DFT results

Within a hybrid's calculation of manganese's light (HSE06 ΔSCF on r2SCAN+U's structure, scaled to measurement), K2Zn3O4 (C2/c) (remark: relaxed in a mixed state, so perhaps too high) is found to have an energy of Mn²⁺'s emission of 1.38 eV. Within r2SCAN+U, Mo4Gd2O15 (No. 14) is found to have a formation energy of -2.47 eV/atom. NiFeSi (No. 62) was studied in GGA-PBEsol, where its density equals 7.31 g/cm³, its energy above competing phases equals 65 meV/atom and its states at Fermi level equals 0.71 per eV per atom. Within G0W0 from r2SCAN, ordered GeSe0.25S0.75 (No. 2) (start: r²SCAN) is found to have a least direct gap by G0W0 from r2SCAN of 1.81 eV and an excess of the least direct gap over the band gap by G0W0 from r2SCAN of 0.00 eV. As2Te2S (No. 166) was studied in r2SCAN+D4, where its volume equals 25.8 Å³/atom. Within r2SCAN+rVV10, the (11-22) surface of Sc5Pb3 (P63/mcm) is found to have a surface energy of 1.31 J/m2. Ga2BaI6 (No. 84) was studied in an estimate of Ce³⁺'s light (r2SCAN+U ΔSCF and a learned potential's force constants, scaled to measurement), where its estimated energy of Ce³⁺'s 5d-4f emission equals 3.07 eV. NbZr3C4 (No. 166) was studied in r2SCAN meta-GGA, where its mean linear thermal expansion at 300 K in the full quasi-harmonic approximation by r2SCAN equals 6.4 10⁻⁶/K and its share of the positive part of the expansion at 300 K that modes with a negative Grüneisen parameter cancel, by r2SCAN equals 0.00 %. The (21-30) surface of Hf6CoAl2 (P-62m) (no spin) was studied in r2SCAN meta-GGA, where its surface energy equals 2.05 J/m2. Within r2SCAN+U, Mo2CaO4 (No. 62) is found to have a formation energy of -2.39 eV/atom. The K_i defect in zinc-blende CdS was studied in a hydrogen-like model (on r2SCAN's band mass) (remark: a hydrogen-like estimate), where its defect's donor level, below the conduction-band bottom equals 0.03 eV and its defect's deepest level, from the nearer band edge equals 0.03 eV. In2Ba3Sb4 (No. 58) was studied in r2SCAN+rVV10, where its density equals 5.52 g/cm³, its energy above competing phases equals 11 meV/atom and its cohesive energy equals 3.51 eV/atom. D022 Al3Ti was studied in r2SCAN meta-GGA, where its shear modulus equals 98 GPa and its Young's modulus equals 228 GPa. When it is measured, the shear modulus is 93 GPa (tI8, polycrystal, average of single-crystal constants) and the Young's modulus is 215 GPa. MgK4Br6 (No. 167) was studied in TDDFT on the F centre (PBE0, in an embedded cluster), where its mean energy of the F centre's absorption band by TDDFT equals 2.54 eV, its photon energy of the lowest part of the F centre's band by TDDFT equals 2.22 eV and its splitting of the F centre's band by TDDFT equals 0.57 eV. MgCa3Se4 (No. 123) was studied in r2SCAN+rVV10, where its shear modulus equals 38 GPa and its Young's modulus equals 94 GPa. Within r2SCAN meta-GGA, a (101) slab of OsY2C2 (No. 62) is found to have a surface energy of 1.46 J/m2. A (001) slab of IrMn2 (No. 63) was studied in r2SCAN meta-GGA, where its surface energy equals 2.21 J/m2. Within r2SCAN meta-GGA, CdMg2S3 (No. 43) is found to have a formation energy of -1.37 eV/atom. MnNdO4 (No. 141) was studied in r2SCAN+U, where its volume equals 14.3 Å³/atom. Within r2SCAN meta-GGA, a (131) slab of Ho6P5 (No. 12) (remark: on (131), next to Ho) is found to have a barrier to splitting adsorbed NH3 in r2SCAN of 0.89 eV, an energy of NH3's fragments side by side in r2SCAN of -2.29 eV and a transition-state energy for splitting NH3 in r2SCAN of -0.14 eV. MgAlO(PO4) (P21/c) was studied in HSE06 hybrid DFT, where its computed band gap equals 7.03 eV. Within HSE06 hybrid DFT, Pd4GeSi (Pnma) is found to have a computed band gap of 0.00 eV. A (2-1-12) slab of SnBaTeO6 (No. 149) was studied in r2SCAN meta-GGA, where its surface energy equals 0.92 J/m2. Ca2AlO3Cl (P4/nmm) was studied in an estimate of Ce³⁺'s light (r2SCAN+U ΔSCF and a learned potential's force constants), where its estimated Stokes shift of Ce³⁺ equals 0.42 eV and its estimated width of each of Ce³⁺'s two emission bands at 300 K equals 265 meV. Sc5AsTe5 (No. 8) was studied in r2SCAN meta-GGA, where its mean surface energy of the equilibrium shape equals 0.45 J/m², its share of the equilibrium shape on its main form of face equals 63 %, its flatness of the equilibrium shape equals 1.056, its elongation of the equilibrium shape equals 1, its sphericity of the equilibrium shape equals 0.82 and its formation energy of a 5 nm particle equals -1.319 eV per atom. BeGeN2 (No. 33) was studied in DD-RSH-CAM with spin-orbit coupling, where its computed excess of the least direct gap over the band gap by DD-RSH-CAM equals 0.00 eV. Within r2SCAN+rVV10, the (001) surface of Rb2Se2S (Cmc21) (remark: may be polar) is found to have a surface energy of 0.28 J/m2. A (11-20) slab of 8H-SiC was studied in r2SCAN meta-GGA, where its surface energy equals 3.12 J/m2. When SiC (hexagonal, P63mc) is measured, the mean surface energy is 3 J/m². WNb3Se8 (No. 8) (compare: mixture) was studied in GGA-PBEsol, where its volume in PBEsol equals 20.94 Å³ per atom, its formation energy in PBEsol equals -0.812 eV per atom and its largest moment on an atom in PBEsol equals 0.00 μB. The B_i defect in TaHf2C3 (No. 62) was studied in revTPSS, where its binding energy of one added B atom equals -2.65 eV, its volume that one added B atom takes up equals 7.9 Å³ and its change of the cell's net moment with one B atom added equals 0.00 μB. Ta2Si (No. 62) was studied in r2SCAN meta-GGA, where its magnetic moment equals 0.00 μB/atom. Within r2SCAN meta-GGA, inverse trirutile MoCr2O6 is found to have a volume of 10.2 Å³/atom.